Simulation summary

[rev-vdW-DF2] LaV2Al20 (Fd-3m): cell volume per atom = 16.8 A^3/atom [observed: volume = 16.99 Å³/atom (diffraction)]